We ran r2SCAN meta-GGA on NiAlP in F-43m and found that its a is 5.425 Å, its crystal density is 4.853 g/cm³ and its average nearest-neighbour interatomic distance is 2.349 Å. When BaAu2O4 in I41/a is calculated with r2SCAN meta-GGA, the a is 6.473 Å, the c-axis length is 10.27 Å, the crystal density is 9.189 g/cm³, the average nearest-neighbour interatomic distance is 2.114 Å, the minimum first-shell distance around Ba is 2.763 Å and the largest Ba–ligand distance in the first coordination shell is 2.773 Å. In the lab, it shows a = 6.43 Å (single crystal, single-crystal X-ray diffraction). When Pb2Fe2OS2F2 in I4/mmm is calculated with r2SCAN meta-GGA, the a is 3.993 Å, the c-axis length is 18.60 Å, the crystal density is 7.213 g/cm³, the average nearest-neighbour interatomic distance is 2.365 Å, the minimum first-shell distance around Fe is 1.996 Å and the largest Fe–ligand distance in the first coordination shell is 1.996 Å. When ordered Hf0.5Ti0.5SeTe in P3m1 (-1% equibiaxial strain in (0001)) is calculated with r2SCAN+rVV10, the a is 3.730 Å, the c-axis length is 13.04 Å, the crystal density is 6.761 g/cm³, the average nearest-neighbour interatomic distance is 2.673 Å, the minimum first-shell distance around Te is 2.799 Å and the largest Te–ligand distance in the first coordination shell is 2.865 Å. When CGe2Si5 in P3m1 is calculated with r2SCAN meta-GGA, the a is 3.713 Å, the c-axis length is 12.37 Å, the crystal density is 3.348 g/cm³, the average nearest-neighbour interatomic distance is 2.226 Å, the minimum first-shell distance around C is 2.016 Å and the largest C–ligand distance in the first coordination shell is 2.227 Å. When WRh4 in I4/mmm is calculated with r2SCAN meta-GGA, the a is 2.718 Å, the c-axis length is 19.16 Å, the crystal density is 13.96 g/cm³ and the average nearest-neighbour interatomic distance is 2.677 Å. We ran HSE06 hybrid DFT on ScInS2 in R3m and found that its a is 3.733 Å, its c-axis length is 22.62 Å, its crystal density is 4.085 g/cm³, its average nearest-neighbour interatomic distance is 2.722 Å, its minimum first-shell distance around S is 2.584 Å and its largest S–ligand distance in the first coordination shell is 2.597 Å. We ran DFT (PBEsol) on In2SnI4 in C2/m and found that its a is 16.83 Å, its lattice constant b is 4.489 Å, its c-axis length is 9.068 Å, its average nearest-neighbour interatomic distance is 3.187 Å, its angle β between the conventional lattice vectors a and c is 119.0 degrees and its minimum first-shell distance around I is 3.139 Å. We ran r2SCAN meta-GGA on InGaSSe2 in Cc (-0.5% equibiaxial strain in (010)) and found that its a is 6.874 Å, its lattice constant b is 11.87 Å, its c-axis length is 6.857 Å, its crystal density is 4.725 g/cm³, its average nearest-neighbour interatomic distance is 2.344 Å and its minimum first-shell distance around Ga is 2.210 Å. When LiAcSbH in P3m1 is calculated with DFT (PBEsol), the a is 4.556 Å, the c-axis length is 4.506 Å, the crystal density is 7.311 g/cm³, the average nearest-neighbour interatomic distance is 2.375 Å and the mean nearest-neighbor distance dNN(Li) is 2.119 Å. We ran r2SCAN meta-GGA on BaSr2S3 in P-3m1 and found that its a is 4.360 Å, its c-axis length is 10.71 Å, its crystal density is 3.848 g/cm³ and its average nearest-neighbour interatomic distance is 3.068 Å. When lead fluoride in Fm-3m is calculated with r2SCAN meta-GGA, the a is 5.919 Å, the crystal density is 7.854 g/cm³, the average nearest-neighbour interatomic distance is 2.563 Å and the closest interatomic contact involving lead is 2.563 Å. In experiments on it, a = 5.927 Å (β, fluorite type) and the density is 7.763 g/cm³ (fluorite, single crystal, 291 K). We ran r2SCAN meta-GGA on Zr2AgAuZn2 in P-6m2 (at 5 GPa) and found that its a is 4.504 Å, its c-axis length is 5.819 Å, its crystal density is 10.04 g/cm³, its average nearest-neighbour interatomic distance is 2.694 Å, its minimum first-shell distance around Ag is 2.601 Å and its largest Ag–ligand distance in the first coordination shell is 2.987 Å. When TiTaSi in I4/mmm is calculated with r2SCAN meta-GGA, the a is 3.760 Å, the c-axis length is 14.03 Å, the crystal density is 8.602 g/cm³, the average nearest-neighbour interatomic distance is 2.609 Å and the average bond length from Ti to its 5 closest atoms is 2.680 Å. When 2H-tin disulfide in P-3m1 is calculated with HSE06+D3, the a is 3.648 Å, the c-axis length is 6.079 Å, the crystal density is 4.332 g/cm³, the average nearest-neighbour interatomic distance is 2.557 Å, the minimum first-shell distance around Sn is 2.557 Å and the largest Sn–ligand distance in the first coordination shell is 2.557 Å. When SnS2 (P-3m1) is measured, a = 3.638, c = 5.88 Å (CdI2 (brucite) type, one-layer hexagonal, single crystal, 300 K, single-crystal X-ray diffraction) and the density is 4.5 g/cm³ (hexagonal). We ran r2SCAN+rVV10 on bismuth bromide in C2/m (+1% equibiaxial strain in (001)) and found that its a is 7.203 Å, its lattice constant b is 12.47 Å, its c-axis length is 6.798 Å, its crystal density is 5.207 g/cm³, its average nearest-neighbour interatomic distance is 2.877 Å and its minimum first-shell distance around Bi is 2.875 Å. In the lab, unstrained BiBr3 (P21/c) shows a density of 5720 kg/m³ (298 K).